Crystal; Space group; Case; Method; Remark; Result; experimental value
V₂Pt₂S₆TeSe; Cm; -; LDA; -; magnetization M 0.15 μB per atom; -
YPdZnSi₂; I4̄m2; -; LDA; -; E_f -0.82 eV/atom; -
bcc niobium metal; -; +1.5% axial strain along [001] at fixed cross-section; HSE06; -; calculated band gap E_g 0.00 eV; unstrained Nb (Im-3m): band gap 0 eV (a metal, no gap)
CdSn₃Te₄; P4/mmm; -; PBEsol; -; calculated band gap E_g 0.00 eV; CdSn3Te4 (rock salt, Fm-3m): optical gap 0.8 eV (film, direct, optical transmittance)
Sr₆Cu₂AuBi₃; Immm; -; HSE06; doubtful; hole conductivity effective mass (directional harmonic mean) 0.113 m_0; -
MgCdZn₃S₅; R3m; -; PBEsol; -; elastic Debye temperature θ_D 308.4 K; -
Y₂In; P6₃/mmc; +2.4% axial strain along [11̄00] at fixed cross-section; HSE06; -; calculated band gap E_g 0.00 eV; -
Hf₃CN₂; Immm; -; OFR2; -; cell volume per atom 11.7 Å^3/atom; -
Ba2LaNbO6; R-3; -; r²SCAN; -; "length of lattice vector a 6.159 Å; c 14.79 Å; ρ_calc 6.177 g/cm^3; mean nearest-neighbour (NN) spacing 2.184 Å"; -
CsCaP; P4/nmm; at 2 GPa; r²SCAN; -; "length of lattice vector a 4.972 Å; c 7.888 Å; ρ_calc 3.474 g/cm^3; mean nearest-neighbour (NN) spacing 3.075 Å; shortest P–X distance (X in the first shell) 2.856 Å; maximum first-shell bond length around phosphorus 2.856 Å"; -
Ba₃SnS₄; Pmm2; -; r²SCAN; without LO-TO splitting; highest phonon wavenumber at q = 0 (without LO–TO splitting) 243 cm⁻¹; -
IrRhZnAl; F4̄3m; -2.4% isotropic strain within the (110) plane; SevenNet-l3i5 (machine-learned potential); -; cell volume per atom 13.5 Å^3/atom; -
C54 titanium disilicide; -; -; r²SCAN; -; "length of lattice vector a 4.779 Å; lattice parameter b 8.232 Å; c 8.520 Å; ρ_calc 4.124 g/cm^3; mean nearest-neighbour (NN) spacing 2.528 Å; average distance between Ti and its 10 nearest neighbours 2.669 Å"; a = 4.8, b = 8.27, c = 8.55 Å (quoted from Rosenkranz and Frommeyer, on the paper's own axes), density 4.07 g/cm³
Al4P3As; I-42m; +2.4% uniaxial strain along [001], other dimensions held; GFN1-xTB (tight binding); -; "elastic strain energy 3.792 meV/atom; uniaxial stress (tension positive) 2.324 GPa"; -
Cd₂Al; Cmmm; -; HISS; -; calculated band gap E_g 0.00 eV; -
stannite-type Cu₂HgSiTe₄; -; -; PBEsol; -; E_f -0.08 eV/atom; -
HfSe2I2; C2/m; -; PET-OMat-S+D3(BJ) (machine-learned potential); -; cell volume per atom 30.8 Å^3/atom; -
CuGaSTe; I2₁2₁2₁; -; PBEsol; doubtful: the gap is so narrow that the bands may be inverted; CBM effective mass 0.06 m_0; -
strontium orthosilicate (Sr₂SiO₄); I4/mmm; -; SevenNet-l3i5 (machine-learned potential); -; lowest ω_opt(Γ) (< 0 if imaginary) 136.2 cm⁻¹; -
NaAlAsH; P6₃mc; -; PBEsol; -; static dielectric constant 11.1; -
LaYGaSn; Amm2; on the lattice of LaYGaAl; r²SCAN; -; calculated band gap E_g 0.00 eV; -
ruthenium aluminide (RuAl); R3̄m; -; PBEsol+DMFT; -; "highest long-lived on-site d-electron moment in the paramagnetic (PM) phase 0.126 μ_B; maximum instantaneous local moment of a d shell 1.410 μ_B; quasiparticle mass enhancement 1/Z 1.203"; -
B₇P₂As₃Sb₂; R3m; -; r²SCAN; -; E_f 0.01 eV/atom; -
Nb₄Pd; Fmmm; -; HSE06; -; calculated band gap E_g 0.00 eV; -